First-principles data

| formula | space group | system | method | remark | result | experiment |
|---|---|---|---|---|---|---|
| rhombohedral Li₃IrGe | R3m | - | r2SCAN meta-GGA | - | E_f -0.40 eV/atom | - |
| rhombohedral Hf₄Sn₃B₄ | R3m | compare: mixture | BEEF-vdW | - | BEEF-vdW formation energy -0.630 eV/atom; BEEF-vdW ensemble spread in E_form 0.133 eV/atom; ensemble error estimate for the energy with respect to the mixture of competing phases 35 meV/atom; ensemble fraction with E < E(competing-phase mixture) 16 % | - |
| monoclinic HgTaF₆ | C2/m | - | HSE06 hybrid DFT | - | average volume per atom 21.5 Å³/atom | - |
| LuWSe2Br3 | C2 | - | an independent-particle absorption spectrum (r2SCAN+rVV10, shifted to HSE06's gap) | - | birefringence at 589 nm 0.559; 589 nm refractive index 2.73; computed absorption onset relative to the band gap 0.00 eV | - |
| trigonal CaAs₂O₆ | P3̄1m | - | r2SCAN with independent particles and HSE06's gap, at long wavelengths | - | static birefringence Δn (IPA) 0.053; n(0) (IPA) 1.81 | refractive index = 1.629 (at 589 nm, least principal value) |
| tetragonal BaCl₂ | P4/nmm | - | r2SCAN meta-GGA | - | average volume per atom 30.4 Å³/atom | BaCl2 (Fm-3m): volume = 32.95 Å³/atom (diffraction) |
| tetragonal AgGaSiS₄ | I4̄ | - | r2SCAN meta-GGA | - | E_f -0.68 eV/atom | - |
| monoclinic LuZnF₅ | Cm | - | r2SCAN meta-GGA | - | E_f -3.50 eV/atom | - |
| orthorhombic Yb₂InPb₂ | Cmmm | - | r2SCAN meta-GGA | - | modulus of rigidity 22 GPa; Young's modulus 57 GPa | - |
| Hf2SnN MAX phase | P63/mmc | - | DFT (PBEsol) | - | density 12.48 g/cm3; N(E_F) 0.37 per eV per atom | - |
| Rb2Te | P63/mmc | - | GLLB-SC | - | computed E_g (GLLB-SC) 3.95 eV | Rb2Te (phase not stated): band gap = 3.3 eV |
| orthorhombic ScPoBr | Pmmn | - | r2SCAN+D4 | - | E_f -1.47 eV/atom | - |
| TlNi2Se2 | I4/mmm | - | r2SCAN meta-GGA | - | spectral width of the hyperbolic region 0.00 eV; chroma 10; L* 67; redness (a*) -10; colour coordinate b* 1; smallest principal plasma frequency ħω_p 1.89 eV | - |
| YTe7 | Pm-3m | wavelength: 532, thickness: 10 | DFT (PBE) | - | smallest principal plasma frequency ħω_p 8.45 eV; R(532 nm) 89 %; plasmonic quality factor −ε_1/ε_2 at 532 nm 4.54; L* 96; redness (a*) -4; colour coordinate b* 16 | - |
| Li2ScRhSi2 | P-1 | - | r2SCAN meta-GGA | - | average volume per atom 14.8 Å³/atom | - |
| tetragonal Rb₃AuHfF₆ | P4/mbm | - | r2SCAN meta-GGA | - | E_f -3.02 eV/atom | - |
| monoclinic WOBr₃ | C2/m | - | r2SCAN meta-GGA | - | average volume per atom 27.0 Å³/atom | - |
| zinc-blende InP | F-43m | temperature: 300, bands: hse06, carriers: electrons, doping: 19 | strained cells' stresses (r2SCAN) | - | longitudinal (P-wave) modulus fed into AMSET 114 GPa | - |
| Ti2WMo3Re4 | R-3m | - | r2SCAN meta-GGA | - | E_f -0.24 eV/atom | - |
| SrGeN | P4/nmm | - | isotropic Eliashberg theory in PBEsol | - | isotropic Migdal–Eliashberg critical temperature 2.0 K | - |
| BiTeBr | Pnma | - | r2SCAN+rVV10 | without LO-TO splitting | highest-frequency Γ mode without LO–TO splitting 152 cm-1 | BiTeBr (ambient-pressure layered phase, BiTeI type, P3m1): highest zone-centre phonon = 152 cm⁻¹ (single crystal, 300 K, Raman spectroscopy) |
| ThOCl2 | P21/m | - | DD-r2SCANH with spin-orbit coupling | - | computed band-gap energy 6.72 eV | - |
| NaNbO3 | R3c | - | r2SCAN meta-GGA | - | E_f -2.74 eV/atom | NaNbO3 (Pbcm): formation enthalpy = -1315.9 kJ/mol (298 K) |
| orthorhombic C₂ON₂ | Cmc2₁ | - | r2SCAN+rVV10 | - | average volume per atom 11.1 Å³/atom | - |
| rhombohedral CsSiBr₃ | R3m | - | r2SCAN+rVV10 | - | density 3.87 g/cm3; cohesive energy of the solid 3.14 eV/atom | - |
| β-NaFeO2-type ZnGeN₂ | - | - | GW (G0W0 from r2SCAN) | - | computed band-gap energy 3.45 eV | band gap = 3.42 eV (powder) |
| tetragonal KLi₂Pd₂ | P4/nmm | - | r2SCAN meta-GGA | - | spectral width of the hyperbolic region 0.00 eV; chroma 4; L* 76; redness (a*) 0.00; colour coordinate b* 4; smallest principal plasma frequency ħω_p 3.78 eV | - |
| cubic AuGaSn | P2₁3 | - | r2SCAN+rVV10 | - | volume-normalized absorption cross-section of a small spherical particle in water, averaged over λ = 700–1350 nm 2.3 μm² per μm³; volume-normalized absorption cross-section of a small spherical particle in water, averaged over λ = 400–700 nm 9.9 μm² per μm³ | - |
| orthorhombic PbLaCuS₃ | Cmcm | - | an optimally tuned hybrid with spin-orbit coupling | - | computed band-gap energy 2.28 eV | PbLaCuS3 (orthorhombic): band gap = 1.5 eV (approximate) |
| TlBO3 | R-3c | - | a calculation of effective masses (r2SCAN on HSE06's structure, without spin-orbit coupling) | - | average effective mass of holes 1.48 mₑ; m*_DOS,e 0.37 mₑ; m*_e along the lightest axis 0.30 mₑ; effective electron mass m_n* in the direction of largest mass 0.61 mₑ; CB to CB+1 separation ΔE at the CBM k-point 3.46 eV; m*_DOS,h 4.16 mₑ | - |
| rhombohedral TlSbO₃ | R3̄ | - | r2SCAN, averaged at 300 K | - | average effective mass of holes 0.88 mₑ | - |
| orthorhombic NaLi₂PH₂ | Pmc2₁ | - | r2SCAN+rVV10 | - | density 1.50 g/cm3; cohesive energy of the solid 2.56 eV/atom | - |